Computed values

| Crystal | Space group | Case | Functional | Remark | Result | observed |
|---|---|---|---|---|---|---|
| LiYSi | P63/mmc | (10-13) surface | DFT (PBEsol) | - | surface energy per unit area 1.19 J/m^2 | - |
| RhCo2S4 | Imma, #74 | - | DFT (r2SCAN) | - | magnetic moment 0.00 μB/atom | - |
| MgSi10N14 | P2_1/m, #11 | - | DFT (r2SCAN) | - | ρ 3.00 g/cc; E_compound − E_competing phases 78 meV/atom; energy of cohesion 5.84 eV per atom | - |
| c-boron nitride | - | - | HSEsol | - | computed smallest valence-to-conduction band separation at the same k-point 10.65 eV; ρ 3.58 g/cc; E_compound − E_competing phases -1280 meV/atom | density 3480 kg/m³ (cubic (β)); BN (hexagonal (layered), P63/mmc): smallest direct gap 6.42 eV (film, 300 K, photocurrent excitation spectroscopy) |
| Zn4H2SCl4 | I-4, #82 | - | hybrid DFT (HSE06) | - | computed band gap 5.14 eV | - |
| CuMg2Se6 | P-3 | - | r2SCAN+rVV10 | - | enthalpy of formation -0.68 eV per atom | - |
| cinnabar cadmium telluride | P3_121, #152 | - | HSE06+D3 | - | computed band gap 1.06 eV | CdTe (F-43m): band gap 1.49 eV (300 K) |
| RhTc8Ge | Amm2, #38 | - | DFT (r2SCAN) | - | α²F-weighted log-average phonon energy from r2SCAN 19.4 meV; London magnetic penetration depth of the defect-free crystal 83 nm; intrinsic coherence length ξ_0 from r²SCAN 33 nm; Fermi-surface variation of the superconducting energy gap Δ calculated with r2SCAN 29 %; r2SCAN-calculated λ × mean-squared phonon energy 326 meV² | - |
| Ca3SrSb4S8F4 | P1, #1 | - | r2SCAN+rVV10 | - | enthalpy of formation -1.96 eV per atom | - |
| SrTl4Te3 | I4/mcm, #140 | (001) face | DFT (r2SCAN) | - | ionization potential (IP) 4.62 eV | - |
| Pt2Mo | Immm, #71 | (051) face | DFT (r2SCAN) | - | surface energy per unit area 2.54 J/m^2 | - |
| antipolar orthorhombic zirconium dioxide | - | - | hybrid DFT (HSE06) | - | computed smallest valence-to-conduction band separation at the same k-point 5.52 eV; computed E_g^SOC 5.38 eV | ZrO2 (monoclinic, P21/c): smallest direct gap 5.3 eV (electron energy loss spectroscopy); ZrO2 (phase not stated): band gap 5.8 eV (gate oxide) |
| Ti4BeZn3Cs8O16 | Pm, #6 | - | DD-RSH-CAM with spin-orbit coupling | - | computed band gap 7.19 eV | - |
| Zr3GaN2 | P6_3/mmc, #194 | - | DFT (r2SCAN) | - | enthalpy of formation -1.48 eV per atom | - |
| Ru7Ta | P-6m2, #187 | - | the Boltzmann equation for a metal (on r2SCAN's electron-phonon coupling, with PBEsol's spin-orbit correction) | - | r2SCAN electron mean free path at 300 K, including any spin-orbit correction 3.5 nm; resistivity due to phonon scattering at 300 K, calculated with the r2SCAN functional and any correction for spin-orbit interaction 24.70 μΩ cm; line resistivity at 8 nm linewidth and 300 K (square cross-section, r2SCAN with any spin-orbit coupling correction) 23.8 μΩ cm; r2SCAN Drude scattering time τ of electrons at 300 K, including any SOC correction 6.1 fs; ratio of the resistivity along the least conductive direction to that along the most conductive 1.55; smallest principal value of the phonon-limited resistivity tensor at 300 K 18.87 μΩ cm | - |
| Fe4Co2TeSe5 | Pmm2, #25 | (011) face | DFT (r2SCAN) | may be polar | surface energy per unit area 0.33 J/m^2 | - |
| mitrofanovite Pt3Te4 | - | - | vdW-DF-cx | - | volume 23.3 Å3/atom | volume 23.21 Å³/atom (diffraction) |
| TiCr2O5 | C2/c, #15 | - | a learned potential, harmonic, on a structure that the potential relaxed and DFT didn't | - | lowest zone-center optical phonon frequency (MLIP, imaginary shown as negative) 90 cm⁻¹; MLIP highest zone-center phonon frequency without the non-analytical correction 769 cm⁻¹; phonon ω_min over cell-doubling q (ML potential, < 0 if imaginary) 67 cm⁻¹; most negative phonon frequency (MLIP, 0 if no imaginary modes) 0 cm⁻¹; MLIP maximum phonon frequency 802 cm⁻¹; MLIP-predicted mean phonon wavenumber 416 cm⁻¹ | - |
| ZnMgSi2P4 | P222_1, #17 | - | r2SCAN+rVV10 | - | computed band gap 1.54 eV | - |
| Zr2Tc2C3 | C2/m | (31-1) surface | DFT (PBEsol) | - | surface energy per unit area 1.90 J/m^2 | - |
| BaCsSb | P-62m, #189 | (11-21) face | DFT (r2SCAN) | may be polar | surface energy per unit area 0.37 J/m^2 | - |
| Fe5Si3 | Cmmm, #65 | - | revTPSS | - | largest atomic magnetic moment 2.60 μ_B; μ_0M_s 0.57 T; absolute DOS spin polarization at E_F 95 %; energy advantage of parallel spin alignment over the best alternative arrangement 26 meV per magnetic atom | Fe5Si3 (D8_8 (Mn5Si3 type), P63/mcm): ordered moment 1.05 μB (for Fe, 0 K, 4d site); Fe5Si3 (P63/mcm): saturation magnetisation 0.75 T |
| Cu3Ge2Sb | P63/mmc | - | DFT (r2SCAN) | - | volume 16.7 Å3/atom | - |
| WAlGe | P3212 | - | DFT (PBEsol) | - | ρ 10.60 g/cc; total density of states (TDOS) at E_F 0.61 per eV per atom | - |